Computed values

As measured, FeSn2 (I4/mcm) has a volume of 18.92 Å³/atom (295 K, diffraction). r²SCAN gives FeSn$_{2}$ (space group No. 140) a volume of 19.2 Å³ per atom.
In experiments on RbSmSe2 (R-3m), the volume is 31.26 Å³/atom (153 K, diffraction). r2SCAN+rVV10 predicts that RbSmSe$_{2}$ (space group No. 166) has a volume of 31.5 Å³ per atom.
r²SCAN gives SrScHO$_{2}$ (space group No. 127) a volume of 13.0 Å³ per atom.
rev-vdW-DF2 gives InPbPSe (space group P3m1) a volume of 29.6 Å³ per atom.
r²SCAN predicts that HfTiRu$_{2}$ (space group No. 166) has a volume of 15.7 Å³ per atom.
r2SCAN+rVV10 gives La$_{2}$H$_{5}$ (space group No. 166) a volume of 13.4 Å³ per atom.
r2SCAN+D4 gives SbOBr (space group Pnma) a volume of 25.9 Å³ per atom.
r²SCAN gives ScInPb$_{2}$ (space group No. 123) a volume of 25.8 Å³ per atom.
r²SCAN gives Si$_{5}$O(PO$_{4}$)$_{6}$ (space group No. 148) a volume of 12.0 Å³ per atom.
Measurements on SrSiN2 (P21/c) find a volume of 13.71 Å³/atom (150 K, diffraction). r2SCAN+rVV10 predicts that SrSiN$_{2}$ (space group No. 122) has a volume of 13.0 Å³ per atom.
r²SCAN gives Zn4TeCl6 (space group F-43m) a volume of 32.7 Å³ per atom.
Measurements on Na2Ti3O7 (P21/m) find a volume of 12.16 Å³/atom (diffraction). r²SCAN predicts that Na$_{2}$Ti$_{3}$O$_{7}$ (space group No. 11) has a volume of 12.1 Å³ per atom.
r2SCAN+rVV10 predicts that MnAgAs (space group P4/nmm) has a volume of 18.9 Å³ per atom.
r2SCAN+rVV10 gives Li$_{3}$LuF$_{6}$ (space group No. 146) a volume of 10.5 Å³ per atom.
r²SCAN gives NaNdTi2O6 (space group Pmc21) a volume of 11.4 Å³ per atom.
When BiSeI (Pnma) is measured, the volume is 32.34 Å³/atom (293 K, diffraction). r2SCAN+rVV10 gives BiSeI (space group No. 62) a volume of 35.2 Å³ per atom.
r2SCAN+rVV10 predicts that Ti$_{2}$MoCd (space group No. 65) has a volume of 17.1 Å³ per atom.
r²SCAN gives BaAuSnBi (space group No. 63) a volume of 31.2 Å³ per atom.
Experiment gives CaAl2Ge2 (P-3m1) a volume of 21.68 Å³/atom (293 K, diffraction). r²SCAN gives CaAl$_{2}$Ge$_{2}$ (space group No. 164) a volume of 21.5 Å³ per atom.
r²SCAN gives MgPoF6 (space group R-3) a volume of 14.8 Å³ per atom.
Measurements on TlFe3Te3 (P63/m) find a volume of 22.84 Å³/atom (diffraction). r2SCAN+rVV10 predicts that TlFe$_{3}$Te$_{3}$ (space group No. 11) has a volume of 23.5 Å³ per atom.
r2SCAN+rVV10 predicts that InOBr (space group No. 59) has a volume of 21.2 Å³ per atom.
r²SCAN predicts that Cr$_{3}$Zn$_{2}$C (space group No. 213) has a volume of 12.1 Å³ per atom.
Experiment gives LiAsO3 (R-3) a volume of 9.48 Å³/atom (diffraction). HSE06 predicts that ilmenite-type LiAsO$_{3}$ has a volume of 9.5 Å³ per atom.